Computed values

rhombohedral HgZnSeTe [R3m]; PW91; volume: 29.4 Å3/atom
W2MoO9 [P-3m1], +3% biaxial strain in the (0001) plane; PBE; relative change in the (0001) interplanar spacing: -3.391 %
ω-Ti; GFN1-xTB (tight binding); volume: 18.2 Å3/atom; vs experiment: Ti (P63/mmc): volume 17.66 Å³/atom (diffraction)
rhombohedral Ba<sub>2</sub>CuO<sub>2</sub>Cl [R-3m], under biaxial strain of +2% in the (0001) plane, other dimensions fixed; PBEsol; static ε<sub>r</sub>: 9.7
GaAlNP [Pmm2], +2% biaxial strain in the (001) plane; PBE; strain-induced change in total energy: 5.938 meV/atom; average of the two in-plane principal stresses (tension taken as positive): 3.171 GPa
monoclinic HfTi<sub>3</sub>Si<sub>2</sub>Ge<sub>2</sub> [Pm], ε_[100] = -2%, uniaxial; PBEsol; volume: 15.6 Å3/atom
Li6SiMoO8 [Pm], -1.5% biaxial strain in the (001) plane; PBE; strain-induced change in total energy: 2.273 meV/atom; average of the two in-plane principal stresses (tension taken as positive): -1.900 GPa
tetragonal Mg<sub>2</sub>ZrTiO<sub>6</sub> [P4/mmm]; PBEsol (remark: doubtful); hole effective mass (harmonic mean over directions): 1.649 mₑ